Simulation summary

[r2SCAN meta-GGA] NbSe2Cl2, two-dimensional (2D) nanosheet, in-plane uniaxial ε = -1%, ⊥ shortest lattice translation: mean electron mass = 1.28 electron masses
[HSE06+D3] Al6Se5S (space group P3m1), biaxially strained by +3% in the (0001) plane, cell otherwise fixed: theoretical band gap = 1.97 eV
[rMS-RPBEl] Rh5Co (space group P4/mmm): density of states within about 0.4 eV of the Fermi level = 1.262 states/eV per atom, largest spin moment on one atom = 1.968 μB
[optPBE-vdW] Ta4C3P (space group R-3m): energy of formation = -0.63 eV per atom
[PET-OMat-S (machine-learned potential)] K2Pt4SeS5 (space group Cm): volume = 24.4 Å³ per atom
[DFT (PBEsol)] indium sulfide In6S7 (space group P2_1/m), uniaxial [010] strain of -0.8%: energy relative to the unstrained cell = 0.352 meV/atom, uniaxial stress, positive in tension = -0.598 GPa
[MS1] ordered Mg0.5Cd0.5S (space group P3m1), (10-10) plane strained biaxially by +1%: mean electron mass = 0.23 electron masses
[MACE-MPA-0 (machine-learned potential)] Ba2Zr2N5 (space group P4/mmm): shear modulus (Hill average) = 32.20 GPa, Young's modulus (Hill average) = 86.98 GPa, elastic constant C11 = 142.8 GPa, elastic constant C12 = 103.1 GPa, elastic constant C13 = 62.94 GPa, elastic constant C33 = 137.1 GPa
[r2SCAN meta-GGA] ordered Sn0.25Ge0.75Se0.75Te0.25 (space group Pm), (001) plane strained biaxially by +2.4%: theoretical band gap = 0.88 eV
[r2SCAN-L] chromium zinc selenide CrZn3Se4 (space group P-43m), spin-polarized, FM: density of states within about 0.4 eV of the Fermi level = 0.456 states/eV per atom, spin polarisation near the Fermi level = 100 %, largest spin moment on one atom = 3.514 μB
[rev-vdW-DF2] ordered W0.75Mo0.25S2 (space group Imm2): theoretical smallest direct gap = 1.527 eV [experiment: W0.75Mo0.25S2 (alloy, P63/mmc): band gap 2.27 eV (1 layer, 300 K, scanning tunnelling spectroscopy)]
[r2SCAN meta-GGA] CuPbF6 (space group P-3): density of states within about 0.4 eV of the Fermi level = 0.215 states/eV per atom, spin polarisation near the Fermi level = -10.87 %, largest spin moment on one atom = 0.954 μB